Task: estimate the MACE-MPA-0+D3(BJ) (machine-learned potential) result for InAlO₃ in #12 (+3% [001] uniaxial strain).
Answer: volume per atom 12.1 Å³/atom

Q: What does DFT (LDA) give for Pt₃Al₇ in #229 (ε_biax = -2% in the (110) plane)?
A: The theoretical density is 8.015 g/cm^3, the average nearest-neighbor distance ⟨d_NN⟩ is 2.504 Å, the distance from platinum to the closest atom in its first coordination shell is 2.492 Å, the maximum distance from Pt to its first-shell neighbors is 2.761 Å and the ε_⊥ (normal to the (110) plane) is 2.070 %.

Task: estimate the DFT-PBE result for Na6MnP4 in P63mc.
Answer: net spin moment 0.09 μB per atom

Task: estimate the DFT-PBEsol result for Si₃GeN₄SeO in #1 (ε_biax = -1.5% in the (100) plane) (remark: doubtful).
Answer: hole effective mass (harmonic mean over directions) 1.419 m0

Task: estimate the DFT-PBE result for LuOCl (lutetium oxychloride) in #129 (at the lattice parameters of LaOCl).
Answer: computed smallest direct gap 3.804 eV

Q: What does PET-OMat-S (machine-learned potential) give for ordered Si₂.₅Ge₀.₅N₄ in #6?
A: The E_f is -0.97 eV per atom.

Task: estimate the DFT (LDA) result for Pb2SeTe in P4mm (-1% uniaxial strain along [001]) (remark: without LO-TO splitting).
Answer: highest-frequency Γ mode without LO–TO splitting 108 cm⁻¹

Q: What does PBE0@PBE give for γ-InSe in R3m (+2% uniaxial strain along [0001])?
A: The computed electronic band gap is 1.34 eV.
Measurements on unstrained InSe (γ, R3m) find a band gap of 1.25 eV (single crystal, 298 K, PL peak energy, exfoliated multilayer flake about 20 nm thick, photoluminescence).

Q: What does DFT-PBEsol give for Fe₄Co₃Ni in #123?
A: The volume per atom is 11.0 Å³/atom.

Q: What does WC give for ZrNiSi₂ in #123?
A: The D(E) averaged from about 0.2 eV below to about 0.2 eV above E_F is 0.476 states/eV per atom.

Q: What does PET-OMat-S (machine-learned potential) give for MnP-type iron arsenide in #62 (ε_biax = -1.5% in the (001) plane)?
A: The volume per atom is 13.1 Å³/atom.
Experimentally, unstrained FeAs (Pnma) has a volume of 13.81 Å³/atom (diffraction).

Task: estimate the PET-MAD-S 1.6 (machine-learned potential) result for CV₂ in #164.
Answer: isotropic shear modulus μ (Hill approximation) 116.9 GPa, Young's modulus (Voigt–Reuss–Hill average) 296.6 GPa, elastic stiffness constant C11 459.9 GPa, elastic stiffness constant C12 87.54 GPa, elastic stiffness constant C13 93.24 GPa and elastic stiffness constant C33 450.9 GPa

Task: estimate the DFT-PBEsol result for CuBS₂ in #122 (ε_biax = -2.4% in the (001) plane).
Answer: static k value 9.8

Q: What does B3LYP give for Sc₂Ge₂Te₅ in #164?
A: The computed electronic band gap is 1.54 eV.

Q: What does DFT-r2SCAN give for La₂ScAlO₆ in #123?
A: The electron band mass is 0.59 m0.

Q: What does MACE-MPA-0 (machine-learned potential) give for HfNbTi₂O₈ in #47 (ε_biax = -1.2% in the (001) plane)?
A: The ΔE vs. the undeformed cell is 5.278 meV per atom and the half-trace of the in-plane stress tensor (compression negative) is -6.181 GPa.

Q: What does DFT-PBEsol give for MnFeO₂ in #141?
A: The net spin moment is 2.11 μB per atom.

Q: What does RPBE give for a two-dimensional structure of SbVTe₄?
A: The computed electronic band gap is 0.00 eV.

Task: estimate the DFT-PBEsol result for BaAuInAs2 in P3m1 (+1.5% uniaxial strain along [0001]) (remark: without LO-TO splitting).
Answer: highest-frequency Γ mode without LO–TO splitting 197 cm⁻¹

Q: What does DFT-r2SCAN give for CuFeTaO₄ in #95?
A: The largest local magnetic moment (spin contribution) is 3.650 Bohr magnetons.

Q: What does DFT-PBEsol give for ordered Sc₀.₅Al₀.₅N in #166?
A: The lowest Γ-point phonon frequency excluding acoustic modes (imaginary reported as negative) is 217.1 cm⁻¹, the average ε_∞ is 8.108, the zero-frequency electronic refractive index (directional average) is 2.847 and the birefringence (n_e − n_o) is -0.023.

Task: estimate the SevenNet-0 (machine-learned potential) result for Nb₂P₅ in #62 (ε_biax = +0.5% in the (001) plane).
Answer: ΔE vs. the undeformed cell 0.481 meV per atom and half-trace of the in-plane stress tensor (compression negative) 0.951 GPa

Task: estimate the EAM (force field) result for Fe5Co4Ni in P4/mmm (-0.5% biaxial strain in the (001) plane).
Answer: volume per atom 11.4 Å³/atom

Q: What does GFN1-xTB (tight binding) give for ordered W₀.₈₇₅Mo₀.₁₂₅ in #12?
A: The volume per atom is 17.2 Å³/atom.